Experiment gives BaSi2O5 (Pnma) a static permittivity of 6.7 (polycrystal, 92% dense, Hakki-Coleman resonator).
Task: estimate the B3LYP result for barium disilicate [Pnma].
Answer: ε(0) 8

Task: estimate the HSEsol result for α-germanium selenide [Pnma].
Answer: ε(0) 23

Experimentally, Y3Fe5O12 (Ia-3d) has a static permittivity of 15 (garnet, microwave frequency).
Q: What does r2SCAN+D4, with HSE06's ε∞ give for YIG garnet?
A: The ε(0) is 17.

Q: What does B3LYP give for olivine lithium iron phosphate?
A: The ε(0) is 10.